Calculated properties

LaY2Ir9 intermetallic (R-3m, No. 166)
functional: DFT-r2SCAN
volume per atom: 17.8 Å^3/atom

BiHg3IO4 (R3, No. 146)
functional: optB86b-vdW
crystal density: 7.01 g/cm3
E_hull (compound itself excluded from the hull): 196 meV/atom

B3O4F (Cmc21)
functional: DFT-r2SCAN
crystal density: 3.00 g/cm3
E_hull (compound itself excluded from the hull): 54 meV/atom
E_coh per atom: 6.42 eV atom⁻¹

Na2Mn(SO4)F2 (P-1), element: Na
functional: DFT-r2SCAN
energy above the convex hull with all sodium removed: 20 meV/atom

BS4Ta (I41/amd, No. 141)
functional: DFT-r2SCAN
enthalpy of formation: -0.69 eV atom⁻¹

Tl2PbTe2 (thallium lead telluride) (R3m, No. 160)
functional: DFT-HSE06
calculated band-gap energy: 0.21 eV

thorium diantimonide (P4/nmm, No. 129)
functional: DFT-r2SCAN
volume per atom: 29.9 Å^3/atom
experiment: volume = 28.97 Å³/atom (diffraction)

PbFCl-type bismuthyl bromide
functional: DFT-r2SCAN
high-frequency dielectric constant ε∞ (r2SCAN): 6.04

B2GeMo4V (I4/mcm, No. 140)
functional: DFT-r2SCAN
net magnetic moment μ: 0.00 μ_B/atom

Li2VO3 (lithium vanadium oxide) (C2/m, No. 12)
functional: r2SCAN+U
net magnetic moment μ: 0.00 μ_B/atom

La2Rh2Cd intermetallic (P4/mbm, No. 127)
functional: DFT-r2SCAN
crystal density: 8.50 g/cm3
E_coh per atom: 4.63 eV atom⁻¹
D(EF): 0.659 per eV per atom

CaBi2I4 (P21/m)
functional: r2SCAN+rVV10
volume per atom: 41.3 Å^3/atom

Cl6Rb2Se (Fm-3m, No. 225)
functional: r2SCAN+rVV10
crystal density: 3.15 g/cm3
E_hull (compound itself excluded from the hull): -103 meV/atom
E_coh per atom: 2.77 eV atom⁻¹
experiment: density = 3.07 g/cm³ (cubic I1_1)

Fe3CrO6 (iron chromium oxide) (Pc, No. 7)
functional: r2SCAN+U
saturation magnetic polarisation Js: 0.00 T
FM stabilisation energy against the most favourable competing order: -197 meV per magnetic atom

copper(II) tantalate (Immm, No. 71)
functional: DFT-PBE
G-modulus: 102 GPa
E-modulus: 258 GPa

ordered Sr0.5Ca0.5S (P4/mmm, No. 123)
functional: r2SCAN+rVV10
G-modulus: 39 GPa
E-modulus: 96 GPa

AuBrHg3O2 (Cc, No. 9)
functional: r2SCAN+rVV10
volume per atom: 22.4 Å^3/atom

RbNa2ScF6 (rubidium sodium scandium fluoride) (R3, No. 146)
functional: DFT-r2SCAN
crystal density: 3.27 g/cm3
E_coh per atom: 4.74 eV atom⁻¹

GdPdAs (gadolinium palladium arsenide) (Pnma, No. 62)
functional: DFT-r2SCAN
remark: the magnetic order is undecided
net magnetic moment μ: 2.34 μ_B/atom

NpMn2Si2 (neptunium manganese silicide) (Immm, No. 71)
functional: DFT-r2SCAN
largest site-resolved magnetic moment: 3.63 μ_B
saturation magnetic polarisation Js: 0.00 T
magnitude of the spin polarisation of the Fermi-level density of states: 0.0 %
FM stabilisation energy against the most favourable competing order: -137 meV per magnetic atom

Cs2RbAu3 intermetallic (P-3m1, No. 164)
functional: DFT-r2SCAN
calculated band-gap energy: 1.07 eV

Sm2MnReO6 (samarium manganese rhenium oxide) (P21/c, No. 14)
functional: DFT-HSE06
remark: 4f moments left out
net magnetic moment μ: 0.20 μ_B/atom

U2IrGe2 (uranium iridium germanide) (C2/m, No. 12), spin-paired calculation
functional: DFT-r2SCAN
enthalpy of formation: -0.42 eV atom⁻¹

USiO4 (I41/amd)
functional: DFT-r2SCAN
calculated min. direct gap: 0.83 eV